compound; symmetry; measured; functional; remark; formation energy [eV per atom]
Mg6In2C; P4/mmm; -; GGA-PBEsol; -; 0.00
NaZnAs; P6_3/mmc; -; MS2; -; -0.38
CoPtAl2; P2_1; -; GGA-PBEsol; -; -0.72
SrBi2O4; C2/m; -; r2SCAN+D3(BJ); -; -1.89
3R-MoSe2; -; MoSe2 (P63/mmc): formation enthalpy -234.2 kJ/mol (powder, 298.15 K, fluorine-combustion calorimetry); r2SCAN+rVV10; -; -0.75
ordered Ba0.75Ca0.25Se; P4/mmm; -; r2SCAN+D3(BJ)-ATM; -; -2.33
Ag2ZnGeSeS3; Cm; -; r²SCAN; -; -0.45
Cs2KMoCl6; Fm-3m; -; OFR2; -; -1.75
Rb3BiSe4; I-43m; -; BEEF-vdW; -; -0.82
MgTaN2; I4_1/amd; -; r2SCAN+SOC; doubtful: it includes the strain energy of another functional's geometry; -1.28
BiAs3S6; Pmc21; -; r2SCAN+D3(BJ); -; -0.25
Hf3N4; C2/m; -; GGA-PBEsol; -; -1.74